Simulation summary

According to DFT (PBEsol), the point defect N_C (site 2 of 3) in Ta3NbC3 (tantalum niobium carbide) [R3m] (1/12 substitution) has a mean density of states in a window of roughly ±0.4 eV centred on EF of 0.315 states/eV per atom.

According to WC, the (010) surface of Cd3ZnSSe3 [Cm] (10.4 Å film) has an electron affinity of 4.1 eV.

At the MACE-MPA-0+D3(BJ) (machine-learned potential) level, the point defect H_i[0] in ordered In0.5Ga0.5S0.5Se0.5 [R3m] (pure-element reservoirs, 28-atom supercell) shows an E_form of 0.6 eV.

According to DFT (LDA), r-TiAl2 (001) (t_film = 17.9 Å) has a mean distance to the closest neighbouring atom of 2.685 Å, a vertical distance between the film's topmost and bottommost nuclei of 16.13 Å and a shortest interatomic distance of 2.643 Å.

At the DFT (LDA) level, a two-dimensional crystal of cadmium chloride [R-3m] (3 monolayers) shows an electron affinity of 4.8 eV.

According to DFT (LDA), the (010) facet of AgSe (silver selenide) [C2/c] (t_film = 8.2 Å) has a surface energy of 0.8 J/m2.

According to DFT (PBEsol), germanium-I (001) (H-passivated thin film, t = 7.1 Å) has an electron affinity of 3.5 eV.

According to DFT (r2SCAN), B1 zirconium carbide (001) (t_film = 9.3 Å) has a mean distance to the closest neighbouring atom of 2.299 Å, a vertical distance between the film's topmost and bottommost nuclei of 7.011 Å and a shortest interatomic distance of 2.257 Å.

At the DFT (LDA) level, the (010) surface of WMo [Cmmm] (6.7 Å film) (remark: doubtful: it includes the strain energy of another functional's geometry) shows a surface energy of 3.5 J/m2.

According to PBE0@PBE, Y2Si3N4O3 (100) [P-421m] (t_film = 7.6 Å) has a calculated VBM–CBM gap of 3.4 eV.

According to WC, GaAlP2 [P3m1] has a harmonic average of the effective mass of holes over crystal directions of 0.321 m0.

At the DFT (LDA) level, Pb substituting for As in YCuAsP [P4/nmm] (25% Pb) (remark: doubtful) shows a mean density of states in a window of roughly ±0.4 eV centred on EF of 0.256 states/eV per atom.

At the r²SCAN+rVV10 level, a (010) surface slab of IrNiSi2 (iridium nickel silicide) (≈12-Å-thick layer with the outermost Ir substituted by Co, indices in the ordered crystal's lattice basis) shows a mean density of states in a window of roughly ±0.2 eV centred on EF of 0.375 states/eV per atom.

According to MACE-MPA-0 (machine-learned potential), cadmium tin phosphide (11-20) [R3m] (t_film = 8.3 Å) has a surface energy of 0.4 J/m2.

According to PET-MAD-S 1.6 (machine-learned potential), Cd substituting for Ga in GaAl3P3As [Pmm2] (1 in 4) has an energy of substitution of 1.2 eV.

At the DFT (PBEsol) level, AgP2 [P21/c] shows a length of lattice vector a of 6.139 Å, a unit-cell edge length b of 5.020 Å, a lattice parameter c of 7.759 Å, a D_calc of 5.146 g cm⁻³, a mean distance to the closest neighbouring atom of 2.282 Å and a lattice parameter β (conventional cell) of 113.6 °. As measured, it has a = 6.217, b = 5.059, c = 7.806 Å (on the paper's own axes) and a density of 5.01 g/cm³.

At the HSE06@PBE level, ordered Ga0.5Al0.5As (110) [Pmn21] (t_film = 7.2 Å) shows a VBM depth below vacuum of 4.7 eV.

According to hybrid DFT (HSE06), a sheet of Bi3SbTe6 [Cm] (1 layer) has a calculated VBM–CBM gap of 1.4 eV.

According to DFT (PBEsol), Ta2NbVO10 (tantalum niobium vanadium oxide) [Pm] has an electron effective mass m* of 2.83 m0.

According to DFT (r2SCAN), CrMo3C2N2 (11-20) [P-6m2] (t_film = 7.1 Å) (remark: doubtful: it includes the strain energy of another functional's geometry) has a surface energy of 2.9 J/m2.

At the DFT (PBEsol) level, the (001) surface of rock-salt InN [Fm-3m] (11.6 Å film) (remark: doubtful) shows a mean density of states in a window of roughly ±0.2 eV centred on EF of 0.071 states/eV per atom.

At the PET-OMat-S (machine-learned potential) level, Ti2Zr3N5 [Immm] shows a cell volume per atom of 11 A^3/atom.

At the PET-MAD-S 1.6 (machine-learned potential) level, YScInN3 (yttrium scandium indium nitride) [Imm2] shows a lowest optical phonon frequency at Γ (imaginary shown as negative) of 127.9 cm⁻¹.

According to HSE06@PBE, ordered Sn0.5Ge0.5Se0.5Te0.5 (11-20) [R3m] (t_film = 4.2 Å) has a calculated VBM–CBM gap of 1.2 eV.